delafossite CuAlO2 (R-3m), -1% uniaxial strain along [0001] by rigid-ion Morse (force field) → cell volume per atom 9.8 A^3/atom [experimental value: unstrained CuAlO2 (R-3m): volume = 10.04 Å³/atom (diffraction)]
ordered Li$_{4}$Sn$_{0.5}$Si$_{0.5}$O$_{4}$ (#38) by LDA+U → cell volume per atom 9.5 A^3/atom
Zr$_{2}$Fe$_{3}$Ni (#166) by r²SCAN+rVV10 (remark: not the ground state) → cell volume per atom 14.5 A^3/atom
W2Ni6SiGe3 (I4mm) by MACE-MPA-0 (machine-learned potential) → cell volume per atom 12.4 A^3/atom
Na5AuAs2 (R-3m) by DFT (PBEsol) → cell volume per atom 23.2 A^3/atom
ScBN$_{2}$ (#12), -1% uniaxial strain along [100] by DFT (PBEsol) → cell volume per atom 9.0 A^3/atom
HfW$_{2}$N (#129) by hybrid DFT (HSE06) → cell volume per atom 13.8 A^3/atom
CuSi (#71) by DFT (r2SCAN) → cell volume per atom 13.8 A^3/atom
Hf$_{3}$AlC (#63) by DFT (r2SCAN) → cell volume per atom 17.3 A^3/atom
HgCl$_{2}$ (#62), +1.5% biaxial strain in the (100) plane by rev-vdW-DF2 → cell volume per atom 28.1 A^3/atom [experimental value: unstrained HgCl2 (Pnma): volume = 27.37 Å³/atom (diffraction)]
KSeO$_{4}$ (#2) by hybrid DFT (HSE06) → cell volume per atom 18.2 A^3/atom
Ba3MgFe2O9 (P-3m1) by DFT (PBEsol) → cell volume per atom 12.2 A^3/atom